Computed values

the BeZnO2(110) surface in I-42d, #122 (7.5 Å thick) was studied in HSE06@PBE, where its conduction band minimum below the vacuum level equals 3.22 eV. Within DFT (PBEsol), the (001) surface of rock-salt HfN in Fm-3m (6.8 Å film) is found to have a WF of 2.29 eV. In experiments on HfN (Fm-3m), the work function is 3.7 eV. The (11-20) surface of GaAlN2 in P3m1 (4.7 Å film) was studied in PBE+D3 (remark: doubtful: it includes the strain energy of another functional's geometry), where its surface formation energy equals 2.33 J/m². ordered NbMoSe0.5S2.5 in Pm, #6 was studied in DFT (PBE), where its mean density of states in a window of roughly ±0.4 eV centred on E_F equals 0.417 states/eV per atom and its formation energy referenced to the P21/m phases of NbMoSe3 and NbMoS3 equals 4.789 meV atom⁻¹. PbGe in F-43m, #216 was studied in DFT (PBEsol), where its mean density of states in a window of roughly ±0.4 eV centred on E_F equals 0.181 states/eV per atom and its frequency of the highest optical mode at Γ in the computed cell equals 182.9 cm⁻¹. A Ge(Si)^× center (site 1 of 2) in GeSi2N4 in Cc, #9 (supercell size: 28 atoms, reference: pure elements) was studied in PET-OMat-S (machine-learned potential), where its defect formation energy equals 2.27 eV. The (100) surface of SnGeSi in C2/m (12.4 Å film, hydrogen-capped) was studied in MACE-MPA-0+D3(BJ) (machine-learned potential), where its excess energy per unit surface area vs. the bulk and free H2 molecules equals 0.375 J/m². Within DFT (PBEsol), CeHfO4 in P4/mmm, #123 is found to have a density ρ of 8.981 g cm⁻³, a mean nearest-neighbour distance of 2.226 Å, an average distance d_avg from Ce to the 8 nearest atoms of 2.304 Å and an average distance d_avg from Hf to the 8 nearest atoms of 2.210 Å. PbI2 in P63mc, #186 was studied in HSE06@PBE, where its calculated direct gap E_g,dir equals 2.799 eV. Experimentally, it has a band gap of 2.54 eV (4-layer polytype, 1.5 K). Within PW91, ordered Si0.125Ge0.875 in P-43m, #215 (remark: doubtful: it includes the strain energy of another functional's geometry) is found to have a mixing enthalpy (reference states: Ge and Si, both in space group Fd-3m) of 10.05 meV atom⁻¹. MoReS2Se2 in P21/m was studied in DFT (LDA) (remark: doubtful: it includes the strain energy of another functional's geometry), where its enthalpy of formation equals -0.63 eV atom⁻¹. A Mg(Zn)^× center in ordered Mg0.5Zn0.5O in R-3m, #166 (supercell size: 28 atoms, reference: pure elements) was studied in AM05 (remark: doubtful: it includes the strain energy of another functional's geometry), where its defect formation energy equals -2.66 eV. Within DFT (LDA), a sheet of MoSeTe in Pmn21 (2 layers) is found to have a mean density of states in a window of roughly ±0.2 eV centred on E_F of 0.313 states/eV per atom. the face-centered cubic Rh(311) surface (3.4 Å thick) was studied in DFT (PBEsol), where its WF equals 4.80 eV. As measured, Rh (Fm-3m) has a work function of 4.65 eV (mean of literature values, surface cleanliness less certain). the TiCu(110) surface in P4/mmm, #123 (5.6 Å thick) was studied in DFT (LDA), where its WF equals 4.19 eV. Within HSEsol, the ordered HgSe0.5Te0.5(11-20) surface in P3m1, #156 (4.4 Å thick) is found to have an E_vac − E_VBM of 5.74 eV.